First-principles data

## Heusler LuCu2In (space group Fm-3m), (110) surface, 9.3 Å film
PBE+D3(BJ) results
E_vac − E_F: 3.8 eV

## ordered NiS0.5Se0.5 (space group P-6m2, #187), (11-20) face, slab thickness = 3.5 Å
PBEsol results
E_vac − E_F: 4.8 eV

## Ag (silver), (111) film, ~7 Å thick
PBE results
E_vac − E_F: 4.5 eV

## MnCoF4 (space group Cmmm, #65), (100) face, slab thickness = 6.7 Å
PBEsol results
remark: not the ground state
E_vac − E_F: 5.3 eV

## CoPtGe2 (space group Pmn21), (100) surface, 5.4 Å film
PBE results
E_vac − E_F: 4.6 eV

## HfMoSi (space group Pnma, #62), (100) face, slab thickness = 13.8 Å
PBE results
E_vac − E_F: 3.1 eV

## orthorhombic tungsten ditelluride, sheet, 2-layer stack
LDA results
remark: doubtful: the result may have an error that comes from the set-up or the analysis
E_vac − E_F: 4.7 eV
lab value: WTe2 (Pmn21): work function = 4.9 eV ((001) face, laser ARPES)

## ordered CoI1.5Cl0.5, sheet
PBE results
remark: doubtful
E_vac − E_F: 5.5 eV